Calculated properties

ordered Cd0.75Mg0.25O (No. 47) (in the Ca3MgO4 lattice) was studied in DFT-HSE06, where its calculated band gap equals 1.19 eV. Within DFT-r2SCAN, RhBr3 (rhodium(III) bromide) (No. 12) is found to have a calculated band gap of 1.49 eV. Within TM, Cu3Ni2 (No. 166) is found to have a calculated band gap of 0.00 eV. Measurements on LiGaS2 (orthorhombic Pna21) find a band gap of 4.15 eV (single crystal, optical absorption). Within DFT-HSE06, LiGaS2 (lithium thiogallate) (No. 122) is found to have a calculated band gap of 4.20 eV. Within evGW@r2SCAN, YAlN2 (P2/m) is found to have a calculated band gap of 1.72 eV. Within DD-r2SCANH, AgCaH6Rh (No. 216) (+1.5% strain applied along the [001] axis) is found to have a calculated band gap of 3.91 eV. Within DFT-r2SCAN, ordered CsLaZn0.5Cd0.5Se3 (No. 38) is found to have a calculated band gap of 2.61 eV. Within DFT-PBEsol, Ga2Al2As3Sb (Cmm2) is found to have a calculated band gap of 0.40 eV. AsCuO4Pb (No. 2) was studied in DD-r2SCANH, where its calculated band gap equals 4.09 eV. Within DFT-r2SCAN, BeZn4S5 (I-4m2) is found to have a calculated band gap of 3.10 eV. Within DFT-HSE06, CsHO (No. 36) (in the RbHO lattice) is found to have a calculated band gap of 5.28 eV. Within PBEsol+SOC, As3MoTaW (No. 146) is found to have a calculated band gap of 0.00 eV. Within HISS+SOC, Ge3PbSi2 (No. 156) (in the SnSi2Ge3 lattice) is found to have a calculated band gap of 0.00 eV. AgH2K (No. 160) was studied in DD-RSH-CAM, where its calculated band gap equals 2.34 eV. Within MVS, CdMgS3Zn (No. 156) is found to have a calculated band gap of 2.82 eV. As measured, unstrained Li3Sb (β, Fm-3m) has a band gap of 1.25 eV. Within DFT-r2SCAN, β-lithium antimonide ([110], [001] shear strain component = +3.6%) is found to have a calculated band gap of 0.99 eV. Within DFT-PBEsol, Ga4AsBi3 (I-42m) is found to have a calculated band gap of 0.00 eV. ordered Cd0.5Zn0.5GeP2 (No. 82) was studied in M06-SX, where its calculated band gap equals 1.98 eV. Within DFT (LDA), Ga3NSb2 (No. 22) is found to have a calculated band gap of 0.00 eV. In the lab, unstrained BeS (F-43m) shows a band gap of 5.5 eV. BeS (P42/mnm) (+3% biaxial strain in the (001) plane) was studied in mBJ, where its calculated band gap equals 4.68 eV. In the lab, In0.25Ga0.75As (alloy, F-43m) shows a band gap of 1.18 eV (film, strained on GaAs, optical measurement). Within DFT-HSE06, ordered In0.25Ga0.75As (No. 115) is found to have a calculated band gap of 0.99 eV. Ge2TiF8 (C2/m) was studied in DFT-HSE06, where its calculated band gap equals 3.83 eV. Within DFT-HSE06, Cd3SSe2 (Cm) is found to have a calculated band gap of 1.63 eV. Within DFT-PBEsol, FePt4Ru (No. 65) is found to have a calculated band gap of 0.00 eV.